DFT results

[PET-MAD-S 1.6 (machine-learned potential)] Al1 F6 Ga1 (R-3): ΔHf = -3.4 eV atom⁻¹
[BLYP] CsCl-type FeAl: theoretical band gap = 0.0 eV; vs observed: band gap = 0 eV (metallic, no gap)
[revPBE+D3(BJ)] CsKCd2Cl6 (Fm-3m): VRH shear modulus G = 15.78 GPa, VRH Young's modulus = 40.57 GPa, highest Γ-point phonon frequency of the simulation cell = 292.9 cm-1, Poisson's ratio (Voigt–Reuss–Hill average) = 0.286, polycrystalline longitudinal sound velocity = 3.902 km/s, S-wave velocity of the polycrystalline material = 2.137 km/s
[LDA] Ga1 In1 O3 (R3c): a = 5.221 angstrom, c lattice constant = 13.65 angstrom